HSE06@PBE gives an atomically thin sheet of tungsten(IV) telluride (in-plane strain: +1.5%, biaxial) (remark: doubtful: the step to a band edge, which was taken from another method's bands, may not hold here) an electron affinity of 3.45 eV.
DFT-PBEsol gives MgSe$_3$Te$_3$Zn$_5$ (P3m1) a volume of 25.8 Å³/atom.
DFT-PBEsol gives CdCuO2 (P-4m2) a bulk modulus of 131 GPa.
SevenNet-l3i5 (machine-learned potential) gives Pb2AlNbO6 (Pmm2) a lowest optical phonon at the zone centre (negative if imaginary) of -34.82 cm⁻¹.
DFT (r2SCAN) gives tin monocarbide (P6$_3$mc) a mean electron effective mass of 0.09 m_e.
LAK gives AsOSbZn (P4/nmm) (pressurized to 3 GPa) a density of states within about 0.2 eV of the Fermi level of 0.087 states/eV per atom.
DFT-PBEsol predicts that TaTiSiGe (Pmm2) has a formation energy of -0.40 eV/atom.
revTPSS gives TaSbO5 (Pm) a hole mass (harmonic mean over directions) of 1.971 m_e.
DFT (LDA) gives L12 LaSn3 (Pm-3m) (remark: without LO-TO splitting) a highest zone-center phonon frequency of 150 cm-1.
rev-vdW-DF2 predicts that B$_6$N$_5$Sb (P-62m) has a density of 3.286 g/cm³, a mean distance to the nearest neighbour of 1.543 Å, a lattice constant a of 4.741 Å, a lattice constant c of 6.662 Å and a mean distance from the Sb site to its 3 nearest neighbours of 1.968 Å.
MACE-MPA-0 (machine-learned potential) gives NaOsCa2O6 (Fm-3m) a formation energy of -1.96 eV/atom.
DFT-PBEsol gives InGaS2 (Pmn21) a formation energy of -0.55 eV/atom.
PBE+D3(BJ) gives NbSSe (R3m) a volume of 19.7 Å³/atom.
LAK gives Tl6SiGeF14 (Cmmm) a mean electron effective mass of 0.49 m_e.
PET-OMat-S (machine-learned potential) predicts that ordered Ta$_{0.5}$Nb$_{0.5}$N (Pmma) (-0.5% [010] uniaxial strain) has an energy relative to the unstrained cell of 0.393 meV/atom and a uniaxial stress, positive in tension of -2.260 GPa.
HSEsol predicts that SnGeO4 (P21/c) has a calculated band gap of 2.37 eV.
PET-OMat-S (machine-learned potential) predicts that Ba (Im-3m) has a shear modulus (Hill average) of 3.98 GPa, a Young's modulus (Hill average) of 10.34 GPa, an elastic constant C11 of 10.00 GPa, an elastic constant C12 of 7.90 GPa, an elastic constant C44 of 8.85 GPa and a Poisson's ratio (Hill average) of 0.299. Measurements on it find a shear modulus of 4.9 GPa (bcc), a Young's modulus of 12.85 GPa (bcc (A2), 298 K), a C11 of 12.6 GPa (single crystal), a C12 of 8 GPa (single crystal), a C44 of 9.5 GPa (single crystal) and a Poisson's ratio of 0.28 (bcc).
DFT (r2SCAN) gives ordered Ta$_{0.5}$Nb$_{0.5}$Te$_2$ (P-6m2) ((0001) biaxial strain, ε$_∥$ = +2%, ε$_⊥$ = 0) a calculated band gap of 0.00 eV.
optB88-vdW gives WReS4 (P-6m2) (at a pressure of 4.5 GPa) a net magnetic moment of 0.00 μB/atom.
DFT-PBEsol predicts that FK$_2$Te$_2$Y (Cmmm) has a calculated smallest direct gap of 1.390 eV.
HSE06@PBE gives AlGa$_2$N$_3$ (P3m1) a calculated band gap of 3.84 eV. When AlGa2N3 (alloy, P63mc) is measured, the band gap is 4.09 eV (film, photoluminescence peak).
DFT-PBE predicts that ScCu2InO4 (P-3m1) has a volume of 13.7 Å³/atom.
MACE-MPA-0 (machine-learned potential) gives delta-Al$_3$Ni$_2$ a volume of 13.9 Å³/atom.
PET-OMat-S (machine-learned potential) gives magnesium tin nitride (P3m1) an elastic constant C44 of 50.06 GPa.
r2SCAN+rVV10 predicts that Zr2Nb3C2N3 (R3m) has a calculated band gap of 0.00 eV.
DFT-PBEsol gives silver antimony diselenide (P3m1) (pressurized to 4 GPa) a lattice constant a of 4.589 Å, a lattice constant c of 5.824 Å, a density of 6.059 g/cm³, a mean distance to the nearest neighbour of 2.578 Å, a shortest distance from Ag to its first shell of neighbours of 2.611 Å and a longest distance from Ag to its first shell of neighbours of 2.668 Å. Experimentally, AgSbSe2 (cubic, Fm-3m) at ambient pressure has a density of 6.64 g/cm³.
MACE-MPA-0 (machine-learned potential) predicts that CdMg$_2$O$_6$Zn$_3$ (P3m1) (under biaxial strain of +1% in the (11-20) plane) has a volume of 10.7 Å³/atom.
RPBE predicts that BiLi$_2$Na (Fm-3m) (lattice parameters set to Li$_2$AgBi values) has a calculated smallest direct gap of 0.869 eV.
PET-OMat-S (machine-learned potential) predicts that AlC$_2$Cr$_4$Pb (P-6m2) (remark: without LO-TO splitting) has a highest zone-center phonon frequency of 621 cm-1.
rSCAN predicts that Cl$_2$CuLi (P4/mmm) has a calculated band gap of 0.98 eV.
DFT-PBEsol gives Ag$_2$BaO$_2$ (I4$_1$/amd) (lattice parameters set to SrAg$_2$O$_2$ values) (remark: without LO-TO splitting) a highest zone-center phonon frequency of 590 cm-1.
DFT-PBEsol gives MgOsTaZn (P4mm) (pressurized to 8 GPa) a lattice constant a of 3.226 Å, a lattice constant c of 5.850 Å, a density of 12.57 g/cm³, a mean distance to the nearest neighbour of 2.547 Å and a mean distance from the Mg site to its 14 nearest neighbours of 2.960 Å.